LiScTi2O6 (space group R3), Bi dopant on a Ti site (BiTi) (6-fold site), on 1 of 8 sublattice sites | GGA-PBEsol | substitution energy E_sub 7.34 eV
WMo3Se2Te6 (space group Cm), neutral antisite Se on the Te sublattice (SeTe) (site 1 of 6), simulation box of 24 atoms | rVV10 | calculated largest energy gap near the Fermi level 0.488 eV | calculated energy separation between the highest filled and lowest empty states 0.488 eV
CaPtGeSi2(100) surface (space group I4mm), 12.8 Å thick | LDA | density of states N(E) averaged over approximately E_F ± 0.2 eV 0.349 states/eV per atom
HfZr5N3 (space group Cmmm), neutral vacant Zr site (VZr) (site 4 of 4), relative to the pure elements, supercell of 36 atoms | HSE06 (remark: doubtful: it includes the strain energy of another functional's geometry) | formation energy 4.34 eV
Ir3Zn(100) surface (space group I4/mmm), 3.8 Å thick | r²SCAN+D3(BJ) | WF 5.02 eV
CuAg3Cd2Si2S4Te4 (space group C2) | HSE06 | formation enthalpy -0.38 eV/atom
VIrAl2(110) surface (space group Fm-3m), 4.3 Å thick | GGA-PBEsol | density of states N(E) averaged over approximately E_F ± 0.2 eV 1.058 states/eV per atom | spin polarization near the Fermi level 14.25 % | largest local spin magnetic moment μ_spin 1.314 μB | MAE per atom (> 0 for easy axis) 0.182 meV/atom | MCA energy per film area (positive: easy axis, negative: easy plane) 0.901 mJ/m² | atomic orbital magnetic moment (most magnetic element) 0.021 μB
Ti3Pt (space group Pm-3n), Ag dopant on a Pt site (AgPt), on 1 of 8 sublattice sites | r²SCAN | substitution energy E_sub 2.82 eV
MgCu2O4 (space group Imma), neutral vacant Cu site (VCu) (4-fold site), simulation box of 28 atoms | PBEsol+DMFT | maximum PM-phase persistent d-shell moment 0.732 μB | maximum short-time (τ = 0) d-shell moment 0.999 μB
ZrNiSi2 (space group Cmcm), Co dopant on a Ni site (CoNi), on 1 of 8 sublattice sites | HISS | density of states N(E) averaged over approximately E_F ± 0.4 eV 0.164 states/eV per atom
ErAu4(101) surface (space group I4/m), 3.5 Å thick | GGA-PBEsol | mean distance to the closest neighbouring atom 2.779 angstrom | vertical distance between the film's topmost and bottommost nuclei 2.871 angstrom | smallest interatomic separation 2.689 angstrom
zinc-blende LiCl(110) surface, 15.4 Å thick | HSE06 | calculated bandgap 7.20 eV [measured: bulk LiCl (Fm-3m): band gap = 9.4 eV]
Ti4AuC2As(11-20) surface (space group P-6m2), 4.6 Å thick | r²SCAN | WF 3.94 eV
ZrAg4(001) surface (space group Immm), 21.8 Å thick | GGA-PBEsol | density of states N(E) averaged over approximately E_F ± 0.2 eV 0.457 states/eV per atom
SrIrCoB2(100) surface (space group I-4m2), 3.7 Å thick | LDA (remark: doubtful) | density of states N(E) averaged over approximately E_F ± 0.2 eV 0.564 states/eV per atom
ScIn2AlN4(100) surface (space group I-4), 12.0 Å thick | GGA-PBEsol | electron affinity (EA) 5.08 eV
Mg2NbIn (space group P4/mmm), Cd dopant on an In site (CdIn), on 1 of 8 sublattice sites | rev-vdW-DF2 | density of states N(E) averaged over approximately E_F ± 0.4 eV 0.389 states/eV per atom
ScAu5, film with its surfaces parallel to the (010) planes, ca. 8 Å thick, outermost gold exchanged for nickel | GGA-PBEsol | net magnetic moment μ 0.04 μB per atom
NbTe5 (space group Cmcm), sheet, 2 layers | r²SCAN+D3(BJ) | cleaving energy 0.33 J/m^2
Fe3Ir8(100) surface (space group C2/m), 4.1 Å thick | HISS | net magnetic moment μ 1.28 μB per atom
KTlCl2 (space group R-3m) | HSE06 | calculated largest energy gap near the Fermi level 4.680 eV | calculated energy separation between the highest filled and lowest empty states 4.680 eV
IrNi2 (space group I4/mmm) | GGA-PBEsol | density of states N(E) averaged over approximately E_F ± 0.4 eV 1.678 states/eV per atom
TaRuCu2 (space group I4/mmm), (100) surface, 7.3 Å film | N12 | density of states N(E) averaged over approximately E_F ± 0.2 eV 0.600 states/eV per atom
Heusler TiNi2Ga | HLE17 | density of states N(E) averaged over approximately E_F ± 0.2 eV 0.895 states/eV per atom | average electron speed at the Fermi level 2.644 10⁵ m/s